r²SCAN+SOC gives CaLaSe2 [P4/mmm, no. 123] (+1.5% biaxial (001) strain at constant perpendicular cell length) a D(E) averaged from about 0.2 eV below to about 0.2 eV above E_F of 0.366 states/eV per atom, an avg. Fermi velocity v_F of 6.710 10⁵ m/s, an E(ε) − E(0) of 6.227 meV atom⁻¹ and an average in-plane stress (tensile positive) of 2.306 GPa. MACE-MPA-0 (machine-learned potential) predicts that La4PbAsTe2 [P2/m, no. 10] has a B_0 of 49 GPa. DFT (LDA) gives Sr4RhAg3 [R-3m, no. 166] a formation enthalpy of -0.20 eV atom⁻¹. DFT-PBEsol gives dihafnium silicide [P-62m, no. 189] a formation enthalpy of -0.72 eV atom⁻¹. When Hf2Si (I4/mcm) is measured, the formation enthalpy is -188.3 kJ/mol. SevenNet-0 (machine-learned potential) gives Pd4Mg3Al [P4/mmm, no. 123] (P4/mmm ordered phase, 50% dissimilar pairs) a total energy with respect to the Im-3m-ordered phase of -5.688 meV atom⁻¹. optB88-vdW predicts that CsGeO6Cl [P312, no. 149] (-0.8% [11-20] uniaxial strain) has a theoretical lowest direct band-gap energy E_dir of 2.651 eV. DFT-PBEsol gives Cd3SbI3 [Pm] a volume per atom of 40.2 Å^3/atom. DFT-r2SCAN predicts that NbIr [P4/mmm] (-1% uniaxial strain along [001]) has a cell parameter a of 2.870 Å, a c-axis lattice parameter of 3.837 Å, a theoretical density of 14.98 g/cm^3, a mean nearest-neighbour distance of 2.793 Å, a minimum first-shell coordination distance d_min of Nb of 2.793 Å and a largest Nb–ligand distance in the first coordination shell of 2.870 Å. In experiments on unstrained NbIr (L1_0, P4/mmm), the density is 15.2 g/cm³. In experiments on unstrained NbIr (P4/mmm), a = 2.85, c = 3.861 Å (diffraction). DFT-HSE06 predicts that Ba2Cu2BiSb [P-4m2] (remark: without LO-TO splitting) has a highest-frequency Γ mode without LO–TO splitting of 121 cm⁻¹. DFT-PBEsol gives Fe6O [P-31m] a magnetic moment per atom of 2.02 Bohr magnetons per atom. MS2 gives CaScSeS [R3m, no. 160] (remark: doubtful: it includes the strain energy of another functional's geometry) a formation enthalpy of -1.99 eV atom⁻¹. DFT-PBEsol gives Ag4NiIn3 [P2/m, no. 10] (+3% biaxial strain parallel to (100)) a volume per atom of 18.4 Å^3/atom. BEEF-vdW gives PbBeZn2Te4 [P3m1, no. 156] a formation enthalpy of -0.31 eV atom⁻¹. DFT-PBEsol gives SrCuO2 [P4/mmm, no. 123] (fixed SrAgO2 cell) a single-crystal elastic constant C13 of 15.39 GPa, a single-crystal elastic constant C33 of 132.6 GPa, a single-crystal elastic constant C44 of 35.11 GPa, a Poisson's ratio (Voigt–Reuss–Hill average) of 0.232, a longitudinal acoustic velocity (polycrystalline average) of 4.784 km/s and a S-wave velocity of the polycrystalline material of 2.827 km/s. DFT (LDA) gives CaMgOS [P63mc] a theoretical bandgap of 3.32 eV. DFT-PBEsol predicts that CaPdGa [P21/c, no. 14] (+1% biaxial strain parallel to (100)) has a volume per atom of 20.3 Å^3/atom. DFT-HSE06 predicts that CsNa4LiBi2 [P3m1] (remark: doubtful: the gap is so narrow that the bands may be crossed or inverted) has a theoretical bandgap of 0.11 eV. HISS gives plutonium monosilicide [Pm-3m, no. 221] a magnetic moment per atom of 2.35 Bohr magnetons per atom. Experimentally, PuSi (Pnma) has a saturation moment per atom of 0.165 μB (saturation magnetisation). SevenNet-l3i5 (machine-learned potential) gives SrTaNO2 [Ima2, no. 46] (remark: without LO-TO splitting) a highest-frequency Γ mode without LO–TO splitting of 907 cm⁻¹. DFT (LDA) gives Sc2Mn4SiGeC2 [Amm2, no. 38] (+4.5% shear deformation between [100] and [001]) a D(E) averaged from about 0.2 eV below to about 0.2 eV above E_F of 0.559 states/eV per atom, a spin polarization around the Fermi energy of 0.35 % and a largest atomic spin magnetic moment of 1.710 μ_B. DFT-r2SCAN gives Cd3SnSeTe3 [R3m] a D(E) averaged from about 0.2 eV below to about 0.2 eV above E_F of 0.145 states/eV per atom. MACE-MPA-0 (machine-learned potential) gives MoMnRuZn [F-43m] a shear modulus (VRH average) of 63.19 GPa, a VRH Young's modulus of 171.2 GPa, a single-crystal elastic constant C11 of 235.2 GPa, a single-crystal elastic constant C12 of 176.8 GPa, a single-crystal elastic constant C44 of 105.2 GPa and a Poisson's ratio (Voigt–Reuss–Hill average) of 0.355. DFT-PBEsol predicts that BeZn4Se2Te3 [R3m, no. 160] has a volume per atom of 24.5 Å^3/atom. DFT-HSE06 predicts that InCuTiCl6 [P312, no. 149] (+0.75% biaxial strain parallel to (0001)) has a volume per atom of 27.6 Å^3/atom. rVV10 predicts that C20H17N3O3 [P1] (at 1 GPa) has a largest H–ligand distance in the first coordination shell of 1.101 Å and a ΔV/V of -5.815 %. DFT-PBEsol predicts that B5PBi2Sb2 [I-4m2, no. 119] has a volume per atom of 17.4 Å^3/atom. HSE06+SOC gives Cs3YF6 [Fm-3m] a theoretical lowest direct band-gap energy E_dir of 7.766 eV. SevenNet-l3i5 (machine-learned potential) predicts that Sr3Sc2Cr2As2O5 [I4/mmm, no. 139] has a shear modulus (VRH average) of 21.01 GPa, a VRH Young's modulus of 58.57 GPa, a Poisson's ratio (Voigt–Reuss–Hill average) of 0.394, a longitudinal acoustic velocity (polycrystalline average) of 5.043 km/s, a S-wave velocity of the polycrystalline material of 2.113 km/s and a θ_D^el of 275.1 K. DFT (LDA) predicts that C4H10Br2CuN10 [P-1] (remark: doubtful) has a harmonic mean of the directional hole effective masses of 5.933 m₀. DFT-r2SCAN gives B20 PtAl (under uniaxial strain of +1.5% in the [110] direction, other dimensions fixed) a theoretical bandgap of 0.00 eV. In the lab, unstrained PtAl (cubic chiral B20 (FeSi type), P213) shows a band gap of 0 eV (metallic, no gap). PET-OMat-S (machine-learned potential) predicts that AgCu8 [I4/mmm, no. 139] has a single-crystal elastic constant C44 of 67.44 GPa, a Poisson's ratio (Voigt–Reuss–Hill average) of 0.361, a longitudinal acoustic velocity (polycrystalline average) of 4.548 km/s, a S-wave velocity of the polycrystalline material of 2.121 km/s and a θ_D^el of 306.4 K. TM gives Nb2AgO6 [P-1, no. 2] (remark: doubtful: a missing or small moment may come from starting with too little spin, or none) a D(E) averaged from about 0.2 eV below to about 0.2 eV above E_F of 0.288 states/eV per atom.